stannite Cu2ZnSnS4, uniaxial strain ∥ [110]: +1.5% by DFT-r2SCAN → volume 19.9 Å³/atom; vs experiment: unstrained Cu2ZnSnS4 (I-4): volume 20.02 Å³/atom (293 K, diffraction)
PtAgF6 (space group P-31c) by DFT-PBEsol → formation energy -1.26 eV/atom
In6PAs5 (space group R3) by PET-MAD-S 1.6 (machine-learned potential) → formation energy -0.37 eV/atom
CoCu11 (space group C2/m), +4.5% (010) biaxial strain, out-of-plane dimension fixed by DFT-r2SCAN → mean distance to the nearest neighbour 2.537 Å, shortest distance from Co to its first shell of neighbours 2.540 Å, longest distance from Co to its first shell of neighbours 2.649 Å
Ca2Ti2SnO8 (space group C2/m) by DFT-HSE06 → lattice constant a 11.27 Å, lattice constant b 6.084 Å, lattice constant c 5.231 Å, density 4.199 g/cm³, mean distance to the nearest neighbour 2.005 Å, β of the conventional cell 111.3 °
MnBPb (space group P21/m) by PET-OMat-S (machine-learned potential) → formation energy 0.30 eV/atom
RuPd3 (space group Pm-3m) by RPA@PBEsol (remark: doubtful: it includes the strain energy of another functional's geometry) → formation energy 0.19 eV/atom
Be2SnGeBi4 (space group I-4) by MACE-MPA-0 (machine-learned potential) (remark: without LO-TO splitting) → highest zone-center phonon frequency 416 cm-1
Ba4AsSe3 (space group Pm-3m) by WC → Poisson's ratio (Hill average) 0.286, longitudinal speed of sound in a polycrystal 3.597 km/s, transverse speed of sound in a polycrystal 1.970 km/s, elastic Debye temperature 199.2 K
Co5Ni3 (space group Cmmm) by WC → density of states within about 0.2 eV of the Fermi level 1.091 states/eV per atom, spin polarisation near the Fermi level -72.09 %, largest spin moment on one atom 1.720 μB
LaTlSeTe (space group P-6m2), -1.6% biaxial strain parallel to (0001) by DFT-HSE06 → volume 34.5 Å³/atom
LiHgPS4 (space group I-4) by DFT-HSE06 → density 3.665 g/cm³, mean distance to the nearest neighbour 2.171 Å, lattice constant a 5.948 Å, lattice constant c 9.393 Å, mean distance from the Li site to its 4 nearest neighbours 2.444 Å
AuScO2 (space group R-3m) by evGW@r²SCAN → theoretical band gap 3.65 eV
rock-salt GaAs (space group Fm-3m) by DFT-HSE06 → density of states within about 0.2 eV of the Fermi level 0.488 states/eV per atom, mean Fermi velocity 9.985 10⁵ m/s
La2ScAlO6 (space group R-3) by TASK → theoretical smallest direct gap 5.601 eV
C6H4IN3 (space group Fdd2) by r²SCAN+D3(BJ) → volume 13.1 Å³/atom
K2Ti4O9 (space group C2/m), pressure: 8 GPa by DFT-HSE06 → theoretical smallest direct gap 5.062 eV, hole mass (harmonic mean over directions) 4.806 m_e; vs experiment: K2Ti4O9 (C2/m) at ambient pressure: band gap 3.54 eV (optical absorption edge)
Ta2P2SO (space group P-1) by MACE-MPA-0 (machine-learned potential) → shear modulus (Hill average) 45.77 GPa, Young's modulus (Hill average) 123.4 GPa, Poisson's ratio (Hill average) 0.348, longitudinal speed of sound in a polycrystal 4.807 km/s, transverse speed of sound in a polycrystal 2.320 km/s, elastic Debye temperature 312.3 K
KCO2H (space group Cmcm), -2% biaxial strain parallel to (100) by DFT-HSE06 → onset of strong absorption (10 per μm) 7.335 eV, reflectance at 589 nm 3.884 %, refractive index at 589 nm 1.491, extinction coefficient at 589 nm 0.000, refractive index at 193 nm 1.682, extinction coefficient at 193 nm 0.002
MgZrS2 (space group P6_3/mmc), lattice parameters set to MgZrSe2 values by DFT-r2SCAN → mean distance to the nearest neighbour 2.719 Å, mean distance from the S site to its 6 nearest neighbours 2.730 Å
Zn3Se2Te (space group P3m1) by SevenNet-0 (machine-learned potential) → formation energy -0.63 eV/atom
Fe6Ga2Al (space group C2/m) by DFT-PBEsol → volume 12.0 Å³/atom
Co3NiAl4 (space group Im-3m) by MS-B86bl (remark: doubtful) → formation energy -0.65 eV/atom
Li2InGaS4 (space group I-42m) by DFT-PBEsol → lowest optical phonon at the zone centre (negative if imaginary) 87.54 cm⁻¹, onset of strong absorption (10 per μm) 3.206 eV, reflectance at 589 nm 20.24 %, refractive index at 589 nm 2.634, extinction coefficient at 589 nm 0.053, refractive index at 193 nm 2.454
Mg7Se5Te2 (space group R3m), uniaxial strain ∥ [11-20]: +1% by DFT-PBEsol → hole mass (harmonic mean over directions) 0.511 m_e, energy relative to the unstrained cell 0.334 meV/atom, uniaxial stress, positive in tension 0.391 GPa
CuAgSi4Sb6 (space group Cm) by DFT-PBEsol → mean distance from the Sb site to its 4 nearest neighbours 2.600 Å
HfZr4N5 (space group I4/mmm), -2.4% biaxial strain parallel to (001) by DFT-PBEsol → volume 11.3 Å³/atom
PdTaF6 (space group Fm-3m), pressure: 6 GPa by DFT-r2SCAN → volume 17.7 Å³/atom
CsCdCoH6 (space group P312), pressure: 6 GPa by MN12-L → theoretical band gap 1.92 eV
Pb4SnS3Se2 (space group I4/mmm), pressure: 1 GPa by DFT-r2SCAN → volume 27.0 Å³/atom
Mg3Y3Hg3TlIn2 (space group Imm2), +1.5% shear deformation between [010] and [001] by DFT-HSE06 → theoretical band gap 0.00 eV
Pb5S2Se2Te (space group C2/m), uniaxial strain ∥ [010]: -1.5% by DFT-HSE06 → theoretical band gap 0.78 eV